DFT results

DFT-HSE06 predicts that Sc₂Si₂O₇ (P2₁/c, no. 14) has a calculated band gap of 6.7 eV.
DFT-PBEsol predicts that NaB6 (Pm-3m) (wavelength: 800, thickness: 10) has a contrast of the reflectance between polarisations at 800 nm of 0 points.
DFT-r2SCAN gives α-Hf(0001) surface a work function of 4.5 eV. In the lab, Hf (P63/mmc) shows a work function of 3.53 eV (thermionic).
DFT-HSE06 predicts that calcite-type FeBO₃ (R3̄c, no. 167) has a volume of 9 Å³/atom. Experiment gives it a volume of 8.95 Å³/atom (diffraction).
DFT-r2SCAN gives Ho₃N₂ (P3̄m1, no. 164) a shear modulus of 60 GPa and a Young's modulus of 151 GPa.
r2SCANh predicts that CaCd3O4 (Cmmm) has a volume of 13 Å³/atom.
DFT-r2SCAN gives Ac4As3Se (Cmmm) a density of 7.65 g/cm³, an energy above competing phases of -8 meV/atom, a cohesive energy of 5.08 eV/atom and a states at Fermi level of 0.24 per eV per atom.
DFT-PBEsol gives SrSb₃O₆ (R3̄, no. 148) a net moment of 0.0 μB/atom.
r2SCAN+rVV10, for the best-conducting or the mean polarisation gives InSe (I4/mmm, no. 139) a photon energy at which transitions between bands give an ε2 of 1 for the best-conducting or the mean polarisation of 1.19 eV.
DFT-r2SCAN predicts that pyrite-type PdAs₂ has an energy of formation of -0.3 eV/atom.
DFT-r2SCAN gives CdAsP (Pna21) an electronic permittivity by r2SCAN of 9.67.
DFT-r2SCAN predicts that Mg₂Pt₂Ga(001) surface (Immm, no. 71) has a surface energy of 0.9 J/m2.
DFT-r2SCAN predicts that Mg2VN3 (Cmc21) has a largest coupling of a longitudinal thickness vibration of 14.6 %, a largest longitudinal piezoelectric strain coefficient of 33.2 pC/N, a largest longitudinal piezoelectric stress coefficient of 1.72 C/m², a largest transverse coefficient e31,f of a clamped film of 2.05 C/m², a largest longitudinal piezoelectric voltage coefficient of 167.1 mV m/N and a largest harvesting figure e31,f²/ε of 28.1 GPa.
r2SCAN+rVV10 gives Ho₃GaS₆ (Cmc2₁, no. 36) a largest acousto-optic figure of merit for longitudinal sound of 8.78 10⁻¹⁵ s³/kg, a largest Brillouin figure n⁷p²/ρv of 440.4 10⁻⁹ m² s/kg, a change of the mean refractive index with pressure of 10.51 10⁻³ per GPa and a largest stress-optic coefficient of 5.80 per TPa.
HSE06, with r2SCAN's spin-orbit correction predicts that BiSeCl (Pnma, no. 62) has a calculated band gap in the photodiode of 1.50 eV.
DFT-r2SCAN gives Hg₄ZnSe₅ (R3m, no. 160) an electron-phonon coupling λ with 0.1 holes per atom in r2SCAN of 0.27, a logarithmic mean energy of the phonons that couple with 0.1 holes per atom in r2SCAN of 4.4 meV, a superconducting temperature by anisotropic theory with 0.1 holes per atom in r2SCAN of 0.0 K and a superconducting temperature with 0.1 holes per atom in r2SCAN of 0.0 K.